crystal	space group	method	remark	result	measured
rocksalt zirconium carbide	Fm-3m, no. 225	rVV10	-	lattice constant a 4.740 Å	a = 4.692 Å (fcc)
hexagonal yttrium disilicide	-	hybrid DFT (HSE06)	-	lattice constant a 4.027 Å; unit-cell parameter c 4.054 Å	a = 3.85, c = 4.14 Å (AlB2 type)
hexagonal lanthanum oxysulfide	-	BEEF-vdW	-	lattice constant a 4.082 Å; unit-cell parameter c 6.994 Å	a = 4.062, c = 6.943 Å (hexagonal)
Ni₂ZrSn intermetallic	Fm-3m, no. 225	hybrid DFT (HSE06)	-	lattice constant a 6.254 Å	a = 6.276 Å (diffraction)
ruthenium vanadium germanide (Ru₂VGe)	Fm-3m, no. 225	r2SCAN+D4	-	lattice constant a 5.970 Å	-
rhenium heptoxide (Re₂O₇)	P2₁2₁2₁, no. 19	PBE+D3	D3 may have made this false	lattice constant a 5.505 Å; unit cell dimension b 12.666 Å; unit-cell parameter c 15.411 Å	a = 5.448, b = 12.508, c = 15.196 Å (diffraction, on the paper's own axes)
Pb5S2I6	C2/m	BLYP	it relaxed far from the starting structure	lattice constant a 16.534 Å; unit cell dimension b 4.662 Å; unit-cell parameter c 15.868 Å; β angle 100.44 °	a = 14.338, b = 4.437, c = 14.552 Å (single crystal, single-crystal X-ray diffraction, on the paper's own axes)
zinc selenite (ZnSeO₃)	Pbca, no. 61	r2SCANh	-	lattice constant a 6.204 Å; unit cell dimension b 11.964 Å; unit-cell parameter c 7.237 Å	a = 6.225, b = 11.976, c = 7.188 Å (diffraction, on the paper's own axes)
6H-perovskite Ba₃O₉Sb₂Zn	-	HSEsol	-	lattice constant a 5.800 Å; unit-cell parameter c 14.353 Å	a = 5.854, c = 14.45 Å (diffraction)
hexagonal Sc3In	P63/mmc	revPBE	-	lattice constant a 6.476 Å; unit-cell parameter c 5.265 Å	a = 6.421 Å (Ni3Sn type)
KY(TeO3)2	Pnma	revTPSS	-	lattice constant a 13.550 Å; unit cell dimension b 6.041 Å; unit-cell parameter c 8.688 Å	a = 13.563, b = 5.991, c = 8.56 Å (298 K, diffraction, on the paper's own axes)
terbium iron garnet (Tb₃Fe₅O₁₂)	-	r2SCAN+rVV10	-	lattice constant a 12.336 Å	a = 12.436 Å (garnet, 298 K)
titanium aluminum nitride (Ti₂AlN)	P6₃/mmc, no. 194	BLYP	-	lattice constant a 3.037 Å; unit-cell parameter c 13.683 Å	a = 2.999, c = 13.65 Å
α-beryllium bromide	-	HSE06+D3	-	lattice constant a 5.465 Å; unit cell dimension b 10.371 Å; unit-cell parameter c 5.479 Å	a = 5.569, b = 10.405, c = 5.543 Å (diffraction, on the paper's own axes)
Na2Be4(B2O5)(BO3)2	P1	AM05	-	lattice constant a 8.867 Å; unit cell dimension b 12.871 Å; unit-cell parameter c 15.315 Å; lattice angle α 89.98 °; β angle 89.97 °; interaxial angle gamma 69.80 °	-
pentatitanium trisilicide (Ti₅Si₃)	P6₃/mcm, no. 193	DFT (LDA)	-	lattice constant a 7.346 Å; unit-cell parameter c 5.017 Å	a = 7.465 Å (hexagonal)
spinel zinc cobaltite	-	revTPSS	-	lattice constant a 8.097 Å	a = 8.047 Å (spinel)
hexagonal InGaO3	P63/mmc	DFT (PBEsol)	-	lattice constant a 3.328 Å; unit-cell parameter c 12.059 Å	a = 3.31, c = 12.039 Å (diffraction)
HfAg intermetallic	P4/nmm, no. 129	vdW-DF-cx	-	lattice constant a 3.397 Å; unit-cell parameter c 6.529 Å	-
strontium tin selenide (Sr₂SnSe₅)	P2₁2₁2, no. 18	BLYP	-	lattice constant a 12.456 Å; unit cell dimension b 17.322 Å; unit-cell parameter c 8.971 Å	a = 12.057, b = 16.583, c = 8.639 Å (293 K, diffraction, on the paper's own axes)
post-perovskite CaO₃Pt	-	DFT (LDA)	-	lattice constant a 3.110 Å; unit cell dimension b 9.697 Å; unit-cell parameter c 7.241 Å	a = 3.126, b = 9.92, c = 7.351 Å (diffraction, on the paper's own axes)
rock-salt AgCl	Fm-3m	DFT (PBEsol)	-	lattice constant a 5.448 Å	a = 5.549 Å (chlorargyrite, rock salt, 299 K, X-ray diffraction)
potassium ferrite (KFeO₂)	Pbca, no. 61	revPBE+D3	-	lattice constant a 5.583 Å; unit cell dimension b 11.226 Å; unit-cell parameter c 16.005 Å	a = 5.6, b = 11.26, c = 15.941 Å (320 K, neutron powder diffraction, on the paper's own axes)
cesium iodate (CsIO₃)	R3m, no. 160	r2SCAN+rVV10	-	lattice constant a 6.548 Å; unit-cell parameter c 7.966 Å	a = 6.605, c = 8.087 Å (296 K, diffraction)